vdW-DF3-opt2 gives Cd3Mg5S4Se4 (space group #156) a calculated energy gap of 1.2 eV.
HSE06 gives KPN5O2 (space group #14) a calculated energy gap of 0.0 eV.
evGW0@r2SCAN predicts that CsInZnSe2 (space group Cmme) has a calculated energy gap of 0.5 eV.
LDA gives Nb2Co3Cu (space group R-3m) (+1% biaxial strain in the (10-10) plane) a calculated energy gap of 0.0 eV.
AM05 predicts that the Y-Sc-Au-Cd compound YScAu2Cd2 (space group #123) (+3% biaxial strain in the (110) plane, other dimensions held) has a calculated energy gap of 0.0 eV.
HSE06 predicts that the magnesium vanadium fluoride MgVF6 (space group #12) (+2% biaxial strain in the (100) plane) has a calculated energy gap of 3.1 eV.
PBEsol+DMFT gives NiRhTe (space group F-43m) a calculated energy gap of 0.0 eV.
HSE06 predicts that the Zr-Au compound ZrAu7 (space group #225) has a calculated energy gap of 0.0 eV.
r2SCAN+D3(BJ) predicts that 3R-Nb2CS2 (-0.8% uniaxial strain along [11-20]) has a calculated energy gap of 0.0 eV. When unstrained Nb2CS2 (MXene) is measured, the band gap is 0 eV (a metal, no gap).
PBEsol predicts that BaNiPb2 (space group Cmcm) (+1% uniaxial strain along [100]) has a calculated energy gap of 0.0 eV.
HSE06 predicts that NbCu2CoAl2 (space group Pmma) (+2% uniaxial strain along [010], other dimensions held) has a calculated energy gap of 0.0 eV.
optB86b-vdW gives the nickel sulfide Ni5S (space group #2) (on the lattice of Pd5S) a calculated energy gap of 0.0 eV.
HSE06 predicts that the scandium titanium nitride ScTi2N3 (space group #164) (on the lattice of ScHf2N3) has a calculated energy gap of 0.0 eV.
optB88-vdW gives 1T-tantalum disulfide a calculated energy gap of 0.0 eV.
SCAN predicts that PtAgCuAl (space group Pmmm) (+1.6% biaxial strain in the (001) plane) has a calculated energy gap of 0.0 eV.
vdW-DF-C09 predicts that the tantalum palladium sulfide Ta2PdS6 (space group #12) (+1% biaxial strain in the (100) plane) has a calculated energy gap of 0.0 eV. Experimentally, Ta2PdS6 (C2/m) has a band gap of 0.82 eV (nanostructure, 3 layers).
LDA predicts that the Mn-Co compound Mn5Co (space group #189) (+4.5% shear strain between [0001] and [11-20]) has a calculated energy gap of 0.0 eV.
PBEsol predicts that SnGeSi7C3 (space group Cm) (-4.5% biaxial strain in the (001) plane, other dimensions held) has a calculated energy gap of 0.0 eV.
rVV10 predicts that C12H18P2O5 (space group P1) (at 1.5 GPa) has a calculated energy gap of 1.2 eV.
r2SCAN+rVV10 predicts that the gold manganese telluride Au4MnTe4 (space group #121) has a calculated energy gap of 0.0 eV.
HSE06 predicts that PdIn3Bi3 (space group I4mm) has a calculated energy gap of 0.0 eV.
r²SCAN predicts that LuSe2 (space group Pmmn) has a calculated energy gap of 0.0 eV.
HSE06 predicts that the Ru-V-Co-Ga compound RuVCoGa (space group #216) has a calculated energy gap of 0.0 eV.
OFR2 predicts that Ru2CoNiAl4 (space group P4/mmm) has a calculated energy gap of 0.0 eV.
PBEsol0 gives the barium gallium tin phosphide Ba2GaSnP (space group #11) a calculated energy gap of 0.8 eV.
HSEsol predicts that the Pd-Cu-In compound Pd3Cu2In2 (space group #166) (+1% biaxial strain in the (0001) plane, other dimensions held) has a calculated energy gap of 0.0 eV.
HSEsol gives the beryllium ruthenium germanide Be4RuGe (space group #216) a calculated energy gap of 0.0 eV.
evGW0@PBEsol gives PtS2 (space group R-3m) (at 6 GPa) a calculated energy gap of 1.6 eV. In experiments on PtS2 (P-3m1) at ambient pressure, the band gap is 0.95 eV (layer-type structure).
HSE06 predicts that the rubidium ytterbium selenide RbYbSe2 (space group #194) (on the lattice of KYbSe2) (remark: 4f levels left out) has a calculated energy gap of 2.8 eV.
rVV10 predicts that V2ReS3Se3 (space group Cm) has a calculated energy gap of 0.0 eV.
r2SCAN+D3(BJ) predicts that MgAs4S8 (space group #2) has a calculated energy gap of 0.0 eV.
HSE06 gives Ba2GdSbO6 (space group #225) a calculated energy gap of 5.6 eV. Measurements on it find a band gap of 4.46 eV (UV-Vis reflectance).